Simulation summary

A (1 0 0) slab of Y$_{2}$ScIn$_{2}$ in No. 127 (thickness t = 11.7 Å) was studied in BEEF-vdW, where its work function equals 3.49 eV.
Within rMS-RPBEl, Bi2S2Se in Immm (remark: doubtful: it includes the strain energy of another functional's geometry) is found to have a formation energy of -0.21 eV per atom.
A neutral Cd-on-Zn antisite defect (site 1 of 3) in Cd$_{2}$HgZn$_{3}$S$_{6}$ in No. 6 (relative to the pure elements, supercell of 24 atoms) was studied in PET-MAD-S 1.6 (machine-learned potential), where its formation energy equals 0.47 eV.
A (0 0 1) slab of K$_{2}$RuBr$_{6}$ in No. 12 (thickness t = 11.8 Å) was studied in r2SCAN, where its ionization energy equals 5.75 eV.
Within BEEF-vdW, a (1 1 0) slab of CoGaGe in No. 216 (thickness t = 9.8 Å) is found to have a density of states within about 0.2 eV of the Fermi level of 0.672 states/eV per atom.
In$_{4}$GaAs$_{2}$Sb$_{3}$ in No. 119 was studied in TPSSh, where its computed gap between filled and empty levels equals 0.086 eV.
BeZnS$_{2}$ in No. 31 was studied in SCAN (remark: doubtful: it includes the strain energy of another functional's geometry), where its formation energy equals -1.09 eV per atom.
Within PBEsol, a neutral O interstitial defect in ordered In$_{0.875}$Al$_{0.125}$N in No. 156 (cell size N$_{atoms}$ = 48) is found to have a computed gap between filled and empty levels of 0.034 eV.
A substitutional Mn impurity at the Cd site (site 1 of 2) in Mg$_{2}$BeCdS$_{4}$ in No. 160 (site fraction 1/6) was studied in r2SCAN, where its net spin moment of the cell equals 5 μB and its largest spin moment on one atom equals 4.293 μB.
A neutral Hf vacancy in HfPd2In in P4/mmm (32-atom cell, from the pure elements) was studied in BEEF-vdW (remark: doubtful: it includes the strain energy of another functional's geometry), where its formation energy equals 2.20 eV.
A (0 1 0) slab of V$_{9}$W in No. 11 (thickness t = 8.4 Å) was studied in SOGGA (remark: doubtful: it includes the strain energy of another functional's geometry), where its surface energy equals 2.88 J/m².
A substitutional Ti impurity at the Bi site in bismuth metasilicate in No. 36 (site fraction 1/8) was studied in PBEsol (remark: doubtful: the moment doesn't fit the electron count, so bands are partly filled on this k-mesh), where its net spin moment of the cell equals 0.806 μB and its largest spin moment on one atom equals 0.533 μB.
A (1 0 0) slab of RhAg$_{2}$F$_{8}$ in No. 12 (thickness t = 4.8 Å) was studied in HSE06, where its magnetic moment equals 0.27 μB per atom.
In experiments on undoped AgAlO2 (Pna21), the band gap is 2.83 eV. A substitutional Te impurity at the Al site in 2H-silver aluminate (site fraction 1/8) was studied in PBEsol, where its computed widest gap near the Fermi level equals 0.655 eV and its computed gap between filled and empty levels equals 0.000 eV.
SrCoNiP$_{2}$ in No. 119 was studied in PBEsol, where its lowest optical phonon at the zone centre (negative if imaginary) equals 122.2 cm⁻¹.
Within HSE06, a (1 0 0) slab of YFe$_{2}$BSi in No. 107 (thickness t = 7.4 Å) (remark: doubtful: it includes the strain energy of another functional's geometry) is found to have a surface energy of 1.87 J/m².